DFT results

Within SCAN, NiZn3 (I4/mmm) (remark: doubtful: it includes the strain energy of another functional's geometry) is found to have an energy of formation of -0.16 eV/atom.

Within PET-OMat-S (machine-learned potential), orthorhombic Ag2CuNi (Cmmm, no. 65) (superlattice, 1/1 stacking) is found to have an energy of formation of 0.13 eV/atom.

Within MACE-MPA-0 (machine-learned potential), BaMgO4 (C2) is found to have an elastic Debye temperature of 359.0 K.

orthorhombic BaCaO4 (Cmmm, no. 65) (superlattice, 1/1 stacking) was studied in OFR2, where its volume equals 14.3 Å³/atom.

tetragonal BaLu2O2 (I4/mmm, no. 139) was studied in SevenNet-0 (machine-learned potential), where its elastic constant C44 equals 12.11 GPa, its highest zone-centre vibration of the computed cell equals 433.1 cm⁻¹, its Poisson's ratio (Hill average) equals 0.352, its longitudinal speed of sound in a polycrystal equals 3.061 km/s, its transverse speed of sound in a polycrystal equals 1.464 km/s and its elastic Debye temperature equals 169.8 K.

Au2In3 (P-3m1) was studied in DFT (r2SCAN), where its volume equals 23.3 Å³/atom.

orthorhombic FeCoNiPt (Pmm2, no. 25) (superlattice, 1/1 stacking) was studied in DFT (PBEsol), where its mean distance from Pt to its 12 nearest neighbours equals 2.563 Å.

Within r²SCAN+SOC, tetragonal VGe2 (I4/mmm, no. 139) is found to have a volume of 14.5 Å³/atom.

As measured, AgInS2 (I-42d) has a volume of 24.16 Å³/atom (diffraction). chalcopyrite AgInS2 was studied in hybrid DFT (HSE06), where its volume equals 24.8 Å³/atom.

RbCN (R3m) was studied in WC, where its volume equals 21.1 Å³/atom.

Within rev-vdW-DF2, monoclinic HfZrSn2S8 (P2/m, no. 10) (superlattice, 1/1 stacking) is found to have an energy of formation of -1.05 eV/atom.

tetragonal CoIn2 (I4/mcm, no. 140) was studied in hybrid DFT (HSE06) (remark: doubtful), where its calculated band gap equals 0.00 eV.

Within HSE06+D3(BJ), Ac2H2ClFI2 (R3m) (1 + 1 superlattice) is found to have a calculated band gap of 3.74 eV.

Within SG4, tetragonal ZrNbGa (P4/nmm, no. 129) is found to have a calculated band gap of 0.00 eV.

orthorhombic La2Au2AlInGa4 (Pmm2, no. 25) (superlattice, 1/1 stacking) was studied in DFT (PBEsol), where its energy of formation equals -0.67 eV/atom.

trigonal PdPtTe2 (P-3m1, no. 164) (superlattice, 1/1 stacking) was studied in SCAN, where its density of states within about 0.4 eV of the Fermi level equals 0.476 states/eV per atom.

A sheet of LuOBr was studied in r²SCAN+D3(BJ), where its electron affinity equals 3.19 eV.

Within DFT (PBEsol), orthorhombic MgLa2CN (Cmme, no. 67) (superlattice, 2/2 stacking) is found to have a density of states within about 0.4 eV of the Fermi level of 0.496 states/eV per atom.

orthorhombic Zr2Co2Ni (Immm, no. 71) was studied in DFT (r2SCAN), where its density of states within about 0.4 eV of the Fermi level equals 1.080 states/eV per atom.

rhombohedral Sc2GeS (R-3m, no. 166) was studied in PET-MAD-S 1.6 (machine-learned potential), where its energy of formation equals -1.52 eV/atom.

Within optB88-vdW, Li3AgH4Se2S2 (P1) (1 + 1 superlattice) is found to have a hole mass (harmonic mean over directions) of 0.864 m_e.

Within DFT (PBEsol), CoPt2NiAl4 (Pmmm) is found to have a density of states within about 0.4 eV of the Fermi level of 0.458 states/eV per atom, a spin polarisation near the Fermi level of -8.44 %, a largest spin moment on one atom of 0.647 μB, a shear modulus (Hill average) of 47.79 GPa, a Young's modulus (Hill average) of 132.2 GPa and a Poisson's ratio (Hill average) of 0.383.

In the lab, PbO (Pbcm) shows a band gap of 2.67 eV (orthorhombic, 300 K, indirect). Within GW (G0W0@r²SCAN), massicot (PbO) is found to have a calculated band gap of 2.62 eV.

tetragonal Ta8MnFeP2 (P4/m, no. 83) (superlattice, 2/2 stacking) was studied in PBEsol+DMFT, where its largest lasting moment of a d shell in the paramagnet equals 0.522 μB, its largest instantaneous moment of a d shell equals 1.994 μB and its mass enhancement of the quasiparticles equals 1.164.